{"compound": "alpha-silicon nitride", "space_group": "P31c", "system": "+2.4% biaxial strain in the (11-20) plane", "method": "HSE06@PBE", "theoretical smallest direct gap [eV]": 6.048, "experiment": "unstrained Si3N4 (P31c): optical gap = 5.6 eV (powder, diffuse reflectance edge)"}
{"compound": "InGaS2", "space_group": "R3m", "method": "PET-OMat-S+D3(BJ) (machine-learned potential)", "remark": "without LO-TO splitting", "highest zone-center phonon frequency [cm⁻¹]": 320}
{"compound": "Sn₂Sb₂Te₅", "space_group": "R3m", "system": "+2% biaxial strain in the (0001) plane, other dimensions held", "method": "LDA", "energy relative to the unstrained cell [meV/atom]": 7.249, "mean in-plane stress, positive in tension [GPa]": 1.754}
{"compound": "Ga₅P₄As", "space_group": "Imm2", "method": "GGA-PBE", "hole mass (harmonic mean over directions) [m_e]": 0.175, "shear modulus (Hill average) [GPa]": 49.04, "Young's modulus (Hill average) [GPa]": 120.3}
{"compound": "SSeI₄", "space_group": "Cmmm", "system": "at 1 GPa", "method": "PBE0@PBE", "theoretical smallest direct gap [eV]": 2.094}
{"compound": "B2 AlNi", "system": "+4.5% biaxial strain in the (111) plane", "method": "GGA-PBE", "density of states within about 0.2 eV of the Fermi level [states/eV per atom]": 0.449, "mean Fermi velocity [10⁵ m/s]": 6.966, "energy relative to the unstrained cell [meV/atom]": 48.60, "mean in-plane stress, positive in tension [GPa]": 13.27}
{"compound": "CsNaF₂", "space_group": "R3̄m", "system": "+0.5% biaxial strain in the (0001) plane", "method": "GGA-PBEsol", "remark": "doubtful", "hole mass (harmonic mean over directions) [m_e]": 2.270}
{"compound": "MnFePdNi₅", "space_group": "Amm2", "system": "-1.2% uniaxial strain along [010]", "method": "GGA-PBE", "density of states within about 0.2 eV of the Fermi level [states/eV per atom]": 0.709, "spin polarisation near the Fermi level [%]": -45.61, "largest spin moment on one atom [μB]": 3.444, "energy relative to the unstrained cell [meV/atom]": 0.761, "uniaxial stress, positive in tension [GPa]": -1.727}
{"compound": "FeBi₂Se₄", "system": "sheet", "method": "WC", "density of states within about 0.2 eV of the Fermi level [states/eV per atom]": 0.535, "spin polarisation near the Fermi level [%]": -90.99, "largest spin moment on one atom [μB]": 3.253}
{"compound": "WTeO₆", "space_group": "P4/mmm", "method": "HSE06@PBE", "theoretical smallest direct gap [eV]": 2.921}
{"compound": "W₃MoO₁₂", "space_group": "P4", "system": "-2% biaxial strain in the (001) plane", "method": "PET-OMAD-S (machine-learned potential)", "lowest optical phonon at the zone centre (negative if imaginary) [cm⁻¹]": -45.27}
{"compound": "SnSbCl", "space_group": "P3m1", "system": "at 6 GPa", "method": "rVV10", "volume [Å³ per atom]": 27}
{"compound": "zirconium molybdate", "space_group": "C2/c", "method": "vdW-DF-cx", "theoretical smallest direct gap [eV]": 2.817}
{"compound": "In₂SeS", "space_group": "P3̄m1", "method": "LDA", "theoretical smallest direct gap [eV]": 0.352}
{"compound": "MgAl", "space_group": "P2/m", "system": "-0.5% uniaxial strain along [001]", "method": "SevenNet-0 (machine-learned potential)", "volume [Å³ per atom]": 20}
{"compound": "Ag₂In", "space_group": "P6₃/mmc", "method": "PET-MAD-S 1.6 (machine-learned potential)", "volume [Å³ per atom]": 19}